formula & space group & case & method & remark & result & experiment \\
\hline
CsCuS & Cmcm, No. 63 & - & MS-PBEl & - & V/N 39.7 Å^3/atom & - \\
Ba2CoAgC & P4/mmm, No. 123 & at 6 GPa & DFT-HSE06 & - & V/N 22.6 Å^3/atom & - \\
Al2TaNbS8 & Immm, No. 71 & - & DFT-PBEsol & - & theoretical band gap 0.00 eV & - \\
TiAs2O6F2 & P-3m1, No. 164 & - & r2SCAN+D3(BJ) & without LO-TO splitting & highest phonon wavenumber at q = 0 (without LO–TO splitting) 1034 cm-1 & - \\
Ni3SnN & Pm-3m, No. 221 & +3% equibiaxial strain in (111), other strain components zero & DFT (LDA) & - & electronic density of states near the Fermi level (within about 0.2 eV) 0.863 states/eV per atom & - \\
GeBi2Se4 & R-3m, No. 166 & at 0.5 GPa & DFT (LDA) & without LO-TO splitting & highest phonon wavenumber at q = 0 (without LO–TO splitting) 188 cm-1 & - \\
P4Se4Br3Cl & Cm, No. 8 & - & PET-MAD-S 1.6+D3(BJ) (machine-learned potential) & - & lowest zone-center optical phonon frequency (negative if imaginary) -45.13 cm-1 & - \\
Mn2PdGe & P4/mmm, No. 123 & - & DFT-r2SCAN & - & magnetic moment per atom 2.03 μB/atom & - \\
SrCuO6I & P312, No. 149 & - & SevenNet-0+D3(BJ) (machine-learned potential) & - & lowest zone-center optical phonon frequency (negative if imaginary) 111.2 cm-1 & - \\
Pb2GeSn & P3m1, No. 156 & - & r2SCAN+SOC & - & formation enthalpy 0.20 eV/atom & - \\
Na2ThBrCl5 & Cm, No. 8 & - & rVV10 & - & shear modulus (VRH average) 6.43 GPa; polycrystalline Young's modulus (Hill) 16.66 GPa; ω_max(Γ) of the simulation cell 273.8 cm-1; formation energy referenced to the P-31m phases of Na2ThBr6 and Na2ThCl6 1.517 meV atom⁻¹; ν_VRH 0.297 & - \\
Ti2S4Br3Cl & P1, No. 1 & - & SevenNet-l3i5+D3(BJ) (machine-learned potential) & - & V/N 22.8 Å^3/atom & - \\
AgCu6In & P-6m2, No. 187 & - & DFT-PBEsol & - & electronic density of states near the Fermi level (within about 0.2 eV) 0.243 states/eV per atom; shear modulus (VRH average) 46.15 GPa; polycrystalline Young's modulus (Hill) 124.8 GPa; elastic constant C11 200.4 GPa; elastic constant C12 123.8 GPa; elastic constant C13 90.61 GPa & - \\
BaSrGa2 & P4/mmm & - & DFT-r2SCAN & - & theoretical band gap 0.00 eV & - \\
Al2Si & P-3m1, No. 164 & - & r2SCAN+D3(BJ) & - & calculated density 2.486 g/cm3; avg. NN distance r_NN 2.521 angstrom; lattice parameter along the a axis 3.773 angstrom; c 4.447 angstrom; average nearest-neighbor distance at the 6-coordinate Si site 2.521 angstrom & - \\
orthorhombic tungsten diphosphide & - & ε_biax = -2% in the (001) plane & HISS & - & V/N 14.0 Å^3/atom & unstrained WP2 (Cmc21): volume 14.64 Å³/atom (diffraction) \\